Simulation summary

Task: estimate the r2SCAN result for InGaN2 in I-42d.
Answer: rigidity modulus 79 GPa and modulus of elasticity in tension 204 GPa

Task: estimate the vdW-DF-cx result for Zr2Te3 in P63/mmc, hexagonal.
Answer: ΔEf -0.87 eV per atom

Q: What does r²SCAN+rVV10 give for AlSiP in P3m1, trigonal?
A: The ΔEf is -0.45 eV per atom.

Task: estimate the r²SCAN+rVV10 result for BiTeBr in P3m1.
Answer: rigidity modulus 13 GPa and modulus of elasticity in tension 32 GPa

Task: estimate the r2SCAN result for K2NaPO4 in Pnma.
Answer: ion-clamped dielectric constant 2.32, lowest optical phonon frequency at Γ 36 cm^-1, maximum phonon frequency ω_max at Γ (with NAC) 1092 cm^-1 and mean polar phonon frequency 133 cm^-1

Task: estimate the r2SCAN result for the (011) surface of LuBi3O6 in Pc.
Answer: surface energy 0.44 J m⁻²

When GeSe (Pnma) is measured, the band gap is 1.2 eV (optical).
Q: What does r2SCAN give for alpha-GeSe in Pnma?
A: The theoretical VBM–CBM gap is 1.12 eV.

Task: estimate the isotropic Eliashberg theory in r²SCAN result for Nb2B2C in R-3m, rhombohedral.
Answer: r2SCAN superconducting transition temperature from isotropic Eliashberg theory 11.5 K

Task: estimate the r2SCAN result for the (01-14) surface of Sc6O5N in P-3m1.
Answer: E_vac − EF 2.19 eV

Task: estimate the Boltzmann equation in PET-MAD, on a structure that the potential relaxed and DFT didn't result for Zn2AuInSn2Te8 in P-4 (temperature: 300).
Answer: average lattice thermal conductivity at 300 K from the Boltzmann transport equation with a machine-learned potential 0.38 W/m-K, κL along the highest-κL direction (BTE, MLIP, 300 K) 0.42 W/m-K, min. principal κL (300 K, BTE, MLIP) 0.37 W/m-K, lattice thermal conductivity anisotropy ratio κ_max/κ_min at 300 K (BTE, machine-learned potential) 1.14, average isotopically pure lattice thermal conductivity at 300 K (BTE, machine-learning potential) 0.39 W/m-K and mean frequency-normalised phonon linewidth at 300 K from MLIP-based Boltzmann transport 6.29 %

Task: estimate the r2SCAN result for Ba6IrAu in R3, rhombohedral.
Answer: volume per atom 53.0 Å^3/atom

Q: What does r²SCAN+U with independent particles and r²SCAN+U's gap, at long wavelengths give for Cu3VO4 in I-42m?
A: The IPA birefringence Δn(0) in the static limit is 0.044 and the static refractive index in the independent-particle approximation is 2.74.

Q: What does derived from Berry phases for the Born charges (r²SCAN+U) give for Cu3VO6 in Cmc21, orthorhombic?
A: The largest principal Born effective charge of V is 4.80 e.

Q: What does r2SCAN give for Cr3Al2Ge4 (310) in Fdd2, orthorhombic?
A: The surface energy is 1.03 J m⁻².

Q: What does phonons alone in r²SCAN, at 300 K give for Ti8C7 in Fm-3m, cubic?
A: The mean free path of conduction electrons at 300 K with the r2SCAN meta-GGA is 23.1 nm.

Task: estimate the r2SCAN result for the (10-10) surface of Cu2AsPS2 in P31 (remark: may be polar).
Answer: surface energy 0.50 J m⁻²

Q: What does r2SCAN give for Er3Ru4Al12 (0001) in P63/mmc, hexagonal?
A: The surface energy is 1.81 J m⁻².

Q: What does PBEsol give for TiMnCo4Zn2 in P4/mmm?
A: The crystal density is 8.59 g cm⁻³ and the density of states at the Fermi level is 0.66 per eV per atom.

Task: estimate the HSE06 result for Pb2SnGeTe4 in Cm.
Answer: theoretical minimum vertical gap between the valence and conduction bands 0.82 eV

Task: estimate the r²SCAN+rVV10 result for thallium monotelluride in R3m, rhombohedral.
Answer: rigidity modulus 10 GPa and modulus of elasticity in tension 26 GPa

Task: estimate the r2SCAN result for Ru2GeSi in P21 (temperature: 600, carriers: holes, doping: 19).
Answer: AMSET p-type PF_best/PF_worst at 600 K and the optimal doping for the best axis 1.3, maximum p-type thermoelectric figure of merit at 600 K (assumed κL) 0.63, DP constant for holes 1.5 eV, high-frequency dielectric constant ε∞ used in the AMSET calculation 37.7 and total (electronic + ionic) dielectric constant passed to AMSET 53.9

Q: What does r²SCAN+rVV10 give for Ba2BiH2 in I4/mmm, tetragonal?
A: The rigidity modulus is 15 GPa and the modulus of elasticity in tension is 38 GPa.

Q: What does r²SCAN+rVV10 give for Cs2SnTe3 in P21/c, monoclinic?
A: The total magnetic moment per atom is 0.00 μB/atom.

Q: What does r²SCANh give for Li5Sc4MoIr4AuSn5 in I-4, tetragonal?
A: The ΔEf is -0.77 eV per atom.

Task: estimate the r²SCAN+U result for KVTeO6 in Cc, monoclinic.
Answer: total magnetic moment per atom 0.00 μB/atom

Task: estimate the HSE06 result for SOF2 in P212121.
Answer: theoretical minimum vertical gap between the valence and conduction bands 6.69 eV

Task: estimate the Boltzmann equation in PET-MAD, on a structure that the potential relaxed and DFT didn't result for AgCu3O2 in Ibam, orthorhombic (temperature: 300).
Answer: average lattice thermal conductivity at 300 K from the Boltzmann transport equation with a machine-learned potential 1.69 W/m-K, κL along the highest-κL direction (BTE, MLIP, 300 K) 1.80 W/m-K, min. principal κL (300 K, BTE, MLIP) 1.60 W/m-K, lattice thermal conductivity anisotropy ratio κ_max/κ_min at 300 K (BTE, machine-learned potential) 1.12, average isotopically pure lattice thermal conductivity at 300 K (BTE, machine-learning potential) 1.70 W/m-K and mean frequency-normalised phonon linewidth at 300 K from MLIP-based Boltzmann transport 6.77 %

Q: What does r²SCAN+rVV10 give for Pb3HfSn2O9 in P-3, trigonal?
A: The rigidity modulus is 28 GPa and the modulus of elasticity in tension is 70 GPa.

Q: What does r2SCAN give for ScNb4MoB12 in P6/mmm, hexagonal?
A: The rigidity modulus is 201 GPa and the modulus of elasticity in tension is 486 GPa.

Q: What does DD-RSH-CAM with spin-orbit coupling give for LiGe2Br5 in C2/m?
A: The theoretical VBM–CBM gap is 3.21 eV.

Q: What does r2SCAN give for BaSr2BiF4 in P4mm, tetragonal?
A: The polarization contrast in reflectance at 633 nm is 58 points, the ⟨ε2^inter⟩ (λ = 800–2500 nm) is 0.0, the average 700–1350 nm optical absorption per particle volume for a small spherical nanoparticle in water is 39.0 μm² per μm³ and the average 400–700 nm optical absorption per particle volume for a small spherical nanoparticle in water is 3.9 μm² per μm³.

Task: estimate the r²SCAN with independent particles and HSE06's gap, at 589 nm result for Mg3As2I12 in P-3, trigonal.
Answer: optical birefringence at λ = 589 nm (provided ħω is below the direct bandgap) 0.186 and real part of the refractive index at 589 nm (provided the direct gap exceeds the photon energy) 2.24